Calculated properties

With r2SCAN, we obtain for the (110) facet of tetragonal Sr4Mg3Ag in P4/mmm (8.6 Å film) a DOS within ~0.2 eV of E_F of 0.899 states/eV per atom.
With LDA, we obtain for Si substituting for Al in MnCu2Al Heusler alloy in Fm-3m (25% Si) (remark: doubtful: the k-mesh, or the interpolation on it, may be too coarse) a DOS within ~0.4 eV of E_F of 0.428 states/eV per atom and a near-E_F spin polarization of -25.73 %.
With PBEsol, we obtain for a sheet of InSiTeS2 an E_vac − E_VBM of 5.80 eV.
With PET-OMat-S+D3(BJ) (machine-learned potential), we obtain for In2Al2BAs4P in Cm a heat of formation of -0.12 eV/atom.
Calculations on a neutral native Mo interstitial in hexagonal Ta2Nb2MoP5 in P-6m2 (30-atom cell, from the pure elements) with r2SCAN yield a formation energy E_f of 6.33 eV.
With r2SCAN+rVV10, we obtain for Nb substituting for Ti in MoSi2-type Ti2Pd in I4/mmm (1 in 18) a substitutional energy of 0.58 eV.
With PBEsol, we obtain for a neutral S-on-Sn antisite (next to 2 S and 4 Te) in Sn3Ge3STe5 in P1 (24-atom cell) an average outward breathing displacement of the defect's nearest neighbours of 0.101 Å and a largest displacement of a host atom of 0.370 Å.
With rev-vdW-DF2, we obtain for monoclinic W2Re2MoS6Se4 in Cm a DOS within ~0.4 eV of E_F of 0.358 states/eV per atom and a mixing energy relative to W2Mo3S6Se4 and W2Re3S6Se4 in the Cm structure of 17.43 meV atom⁻¹.
With LDA, we obtain for a (111)-cut slab of Mg3Ga (about 12 Å thick, with In for the outermost Ga) a work function φ of 3.95 eV.
With optB88-vdW, we obtain for the (110) facet of tetragonal ordered PbS0.5Se0.5 in I41/amd (4.2 Å film) a calculated lowest direct band-gap energy E_dir of 1.799 eV. Experiment gives bulk PbS0.5Se0.5 (alloy, Fm-3m) a band gap of 0.33 eV (300 K).
With HISS, we obtain for the (101) facet of tetragonal Tl2SeI4 in I4/mmm (17.6 Å film) (remark: doubtful: it includes the strain energy of another functional's geometry) a γ_surf of 0.05 J m⁻².
Calculations on a Cu atom occupying a Cd lattice site (site 4 of 4) in rhombohedral Cd4ZnS4Te in R3m (1 in 16) with r2SCAN (remark: doubtful: the moment doesn't fit the electron count, so bands are partly filled on this k-mesh) yield a total magnetization of the cell of 0.556 μB and a max. atomic spin moment m_s of 0.195 μB.